Calculations on triclinic MnSnF6 [P-1] with HSEsol yield an average volume per atom of 15.4 Å3/atom. When MnSnF6 (R-3) is measured, the volume is 14.93 Å³/atom (diffraction).
Calculations on orthorhombic Mg6Pd2AlGa [Pmm2] (-1% uniaxial strain along [010]) with HSE12s (remark: doubtful) yield an E(ε) − E(0) of 0.625 meV per atom.
Calculations on cubic Rh7Ag [Fm-3m] with BEEF-vdW yield an average volume per atom of 14.7 Å3/atom.
Calculations on rhombohedral NiB2SiO6 [R-3] with DD-r2SCANH yield a theoretical band gap Eg of 7.48 eV.
With hybrid DFT (HSE06), we obtain for tetragonal BaPbCl4 [P4/mmm] a ΔHf of -1.98 eV/atom.
Calculations on hexagonal LaCmBr3Cl3 [P-6] (+3% uniaxial strain along [11-20]) with DFT (r2SCAN) yield a total magnetic moment per atom of 0.88 Bohr magnetons per atom.
With DD-RSH-CAM, we obtain for orthorhombic In2Ga3P5 [Imm2] (-1.6% biaxial strain in the (100) plane) a theoretical band gap Eg of 1.94 eV. Measurements on Ga0.6In0.4P (alloy, F-43m) find a band gap of 1.85 eV (approximate; 30-35 nm film made by In ion implantation of GaP(111) and annealing).
With BLYP, we obtain for SrPbF6 [R-3] a theoretical lowest direct bandgap of 3.876 eV.
With OFR2, we obtain for trigonal PdAu2CuIn2 [P3m1] an electronic density of states near the Fermi level (within about 0.2 eV) of 0.256 states/eV per atom.
Calculations on tetragonal NiCo6Ag [P4/mmm] (at 9 GPa) with hybrid DFT (HSE06) yield a total magnetic moment per atom of 1.56 Bohr magnetons per atom.
Calculations on PtInSi [P4/nmm] (+0.75% uniaxial strain along [110]) with DFT (r2SCAN) yield an average volume per atom of 18.7 Å3/atom.
With DFT (LDA), we obtain for PbGe2Si5 [Pmm2] a ΔHf of 0.16 eV/atom.
With MACE-MPA-0 (machine-learned potential), we obtain for orthorhombic InGaPAs [Pmn21] a lowest zone-center optical phonon frequency (negative if imaginary) of 63.43 cm-1.
With r2SCAN+rVV10, we obtain for monoclinic C6Cl4Se6Ru2 [C2/m] (at 2 GPa) a reciprocal of the direction-averaged inverse hole effective mass of 1.272 m0.
Calculations on Bi2Se2Te [I4/mmm] with DFT (r2SCAN) yield a ΔHf of -0.07 eV/atom. As measured, Bi2Se2Te (R-3m) has a formation enthalpy of -128 kJ/mol.
With DFT (r2SCAN), we obtain for monoclinic Mg2CdZnTe4 [Cm] a unit cell dimension a of 15.00 Å, a unit-cell parameter b of 4.514 Å, a lattice parameter c of 7.849 Å, a ρ of 4.675 g/cm³, an average nearest-neighbor distance ⟨dNN⟩ of 2.728 Å and a cell angle beta (conventional cell) of 99.90 degrees.
Calculations on monoclinic Fe5Co [P2/m] with rMS-RPBEl yield a theoretical band gap Eg of 0.00 eV.
Calculations on rhombohedral InAs4Al2N7 [R3m] with PET-OMAD-S (machine-learned potential) yield a lowest zone-center optical phonon frequency (negative if imaginary) of -30.01 cm-1.
With DFT-PBEsol, we obtain for Au4MnTe4 [I-42m] a total magnetic moment per atom of 0.43 Bohr magnetons per atom.
With hybrid DFT (HSE06), we obtain for cubic Mg4La4Zn3CdIn4 [P-43m] (remark: doubtful: differences from other cells or methods may come from unequal k-meshes, smearings or other settings) a modulus of rigidity (Hill average) of 17.63 GPa, a VRH Young's modulus of 47.25 GPa, a c11 of 65.93 GPa, a c12 of 41.01 GPa and a c44 of 22.24 GPa.
Calculations on tetragonal FeNi6Sb [P4/mmm] with PET-OMat-S (machine-learned potential) yield a c44 of 92.94 GPa, a polycrystalline Poisson's ratio ν (Hill average) of 0.316, a longitudinal sound speed in the polycrystalline material of 5.480 km/s, a transverse wave speed cT in a polycrystalline solid of 2.844 km/s and a θD from elastic constants of 414.1 K.
Calculations on LiYTi2O6 [R3] (+1% uniaxial strain along [11-20]) with PBEsol0 yield a theoretical lowest direct bandgap of 5.535 eV.
With rVV10, we obtain for tetragonal Zr2VW3 [P4/mmm] an electronic density of states near the Fermi level (within about 0.2 eV) of 1.339 states/eV per atom.
With B3PW91, we obtain for monoclinic Sn4Se3SC4N4F4 [Pm] (+1.5% biaxial strain in the (001) plane) a theoretical band gap Eg of 3.69 eV.
Calculations on tetragonal TiGeO4 [I-4m2] with SevenNet-l3i5+D3(BJ) (machine-learned potential) yield a modulus of rigidity (Hill average) of 60.16 GPa, a VRH Young's modulus of 162.5 GPa, a c11 of 305.8 GPa, a c12 of 119.2 GPa, a c13 of 142.6 GPa and a c33 of 219.7 GPa.
With HSE03, we obtain for trigonal Zr2TiSe3Te3 [P3m1] (at 3 GPa) an electronic density of states near the Fermi level (within about 0.2 eV) of 0.208 states/eV per atom.
Calculations on monoclinic Ti10TaNb [C2/m] (+2.4% biaxial strain in the (001) plane) with DFT (r2SCAN) yield a unit cell dimension a of 8.364 Å, a unit-cell parameter b of 8.385 Å, a lattice parameter c of 6.370 Å, a ρ of 5.923 g/cm³, an average nearest-neighbor distance ⟨dNN⟩ of 2.879 Å and a minimum first-shell coordination distance d_min of Ta of 2.901 Å.
Calculations on CTe2 [P42/mnm] (at 0.5 GPa) with PBEsol+D3(BJ) yield an average volume per atom of 27.4 Å3/atom.
With DD-r2SCANH, we obtain for monoclinic Sr2SnH8 [C2/m] a theoretical lowest direct bandgap of 4.465 eV.
With MS-B86bl, we obtain for Ir4Bi4TeS3 [R3] an average volume per atom of 20.5 Å3/atom.
Calculations on monoclinic C2H8CdN2O4Te2 [P21/c] (at 8 GPa) with rVV10 yield a theoretical band gap Eg of 1.76 eV.
Calculations on rhombohedral Hg3ZnSTe3 [R3m] with TPSSh yield a theoretical band gap Eg of 0.48 eV.